Simulation summary

At the DFT-HSE06 level, Rb₄BeAsP (Cm) shows a density ρ of 2.880 g/cm3, a mean distance to the closest neighbouring atom of 2.850 angstrom, a unit cell dimension a of 10.21 angstrom, a b lattice parameter of 17.68 angstrom, a lattice parameter c of 9.397 angstrom and a conventional unit cell angle β of 111.2 °.
According to DFT-r2SCAN, Ti5Nb (Amm2) has a V/N of 17.4 Å^3/atom.
According to HISS, InPd₄BiSb₂ (Cm) (Cm-type ordering) has a N(E) within ~0.4 eV of EF of 0.326 states/eV per atom.
At the DFT-HSE06 level, Ba₃MoO₆ (C2/m) shows a ΔEf of -2.63 eV/atom.
At the WC level, Ti₃Co₅Al₂ (P4/mmm) (ε_biax = -1.2% in the (001) plane) (remark: doubtful) shows a net magnetic moment μ of 0.15 μ_B/atom.
According to optB88-vdW, Cs₃TaSe₄ (I-42m) (remark: doubtful) has a CBM effective mass of 0.75 m0.
According to HISS, Au8Zn2Al (C2/m) (-3% biaxial strain in the (100) plane) has a N(E) within ~0.4 eV of EF of 0.218 states/eV per atom.
At the DFT-r2SCAN level, SrTiP2O8 (C2/c) shows a ΔEf of -3.01 eV/atom.
According to rev-vdW-DF2, SnSe2 (R-3m) (+2% uniaxial strain along [11-20]) has a N(E) within ~0.2 eV of EF of 0.210 states/eV per atom, an average Fermi velocity of 2.497 10⁵ m/s, an E(ε) − E(0) of 2.596 meV per atom and an applied uniaxial stress (σ > 0 for tension) of 1.498 GPa.
At the DFT-r2SCAN level, FePt₃Ni₁₂ (P4/mmm) shows a V/N of 11.6 Å^3/atom.
At the MACE-MPA-0 (machine-learned potential) level, Mg2CdHgSeTe3 (Pm) shows a V/N of 34.0 Å^3/atom.
According to WC, AuIn₂ (Fm-3m) has a N(E) within ~0.2 eV of EF of 0.341 states/eV per atom and an average Fermi velocity of 11.78 10⁵ m/s.
According to DFT-HSE06, InGa₄Sb₅ (Cm) has a density ρ of 5.528 g/cm3, a mean distance to the closest neighbouring atom of 2.674 angstrom, a unit cell dimension a of 14.59 angstrom, a b lattice parameter of 4.399 angstrom, a lattice parameter c of 10.78 angstrom and a conventional unit cell angle β of 119.5 °.
According to evGW0@r2SCAN, Sr2CrTaO6 (P4/mbm) (remark: not the ground state) has a median of the energy distribution of optical transitions of 9.411 eV.
According to DFT-PBEsol, YGaO₃ (Imma) has a ΔEf of -2.80 eV/atom.
At the DFT-r2SCAN level, CoIrGe₂ (P2₁) (+1.6% strain along [001], no Poisson relaxation) shows a theoretical energy gap of 0.00 eV.
At the WC level, BaAuAl (Pnma) shows a N(E) within ~0.4 eV of EF of 0.589 states/eV per atom.
At the DFT-r2SCAN level, MgCd2Se3 (P3m1) (on the lattice of MgCd2S3) shows a theoretical minimum direct band gap of 1.857 eV.
At the DFT-r2SCAN level, Sc₅Co₄Ge (P4/mmm) shows a lowest Γ-point phonon frequency excluding acoustic modes (imaginary reported as negative) of 68.71 cm-1.
At the HSE06+BSE level, GaBN₂ (P-4m2) (+2% strain along [110], no Poisson relaxation) shows a n at 589 nm including e–h interaction of 2.401.
At the HSE06+D3(BJ) level, C₉H₅F₃MoO₃ (P1) (pressurized to 8 GPa) (remark: without LO-TO splitting) shows a highest-frequency Γ mode without LO–TO splitting of 3385 cm-1. When C9H5F3MoO3 (P1) at ambient pressure is measured, the highest zone-centre phonon is 3126 cm⁻¹ (ATR infrared spectroscopy).
According to DFT-HSE06, strontium diiodide (SrI₂) (P6₃/mmc) has a theoretical minimum direct band gap of 3.042 eV.
According to DFT-r2SCAN, ZnSnBi2 (Pmmn) (+2% uniaxial strain along [001]) has a unit cell dimension a of 3.366 angstrom, a b lattice parameter of 6.072 angstrom, a lattice parameter c of 10.80 angstrom, a density ρ of 9.054 g/cm3, a mean distance to the closest neighbouring atom of 3.021 angstrom and a shortest bond length from Zn to its first coordination sphere of 2.995 angstrom.
According to DFT-HSE06, CrTiBr₅ (Immm) has a maximum spin magnetic moment on a single atom of 3.731 Bohr magnetons.
According to SevenNet-0 (machine-learned potential), Sc₄TaTiCo₆ (I4/mmm) (remark: without LO-TO splitting) has a highest-frequency Γ mode without LO–TO splitting of 218 cm-1.
At the r2SCAN+SOC level, TiVPd₄ (C2/m) shows a theoretical energy gap of 0.00 eV.
At the r2SCAN+rVV10 level, GePbC₂ (P3m1) shows a N(E) within ~0.4 eV of EF of 0.114 states/eV per atom.
At the DFT-PBEsol level, Fe2PtNi3 (P4/mmm) shows a net magnetic moment μ of 1.22 μ_B/atom.
According to DFT-HSE06, TaAlGe (I4mm) (on the lattice of WAlGe) has a N(E) within ~0.2 eV of EF of 0.547 states/eV per atom and an average Fermi velocity of 4.892 10⁵ m/s.
At the DFT-PBEsol level, Ga₃AlNAs₃ (P3m1) shows a V/N of 19.8 Å^3/atom.
At the MS0 level, TaO2 (P21/c) shows a ΔEf of -2.69 eV/atom.
According to DFT-PBEsol, AgMnInTe₃ (Cm) (magnetic moments in a 120° spiral) has a mean distance to the closest neighbouring atom of 2.695 angstrom.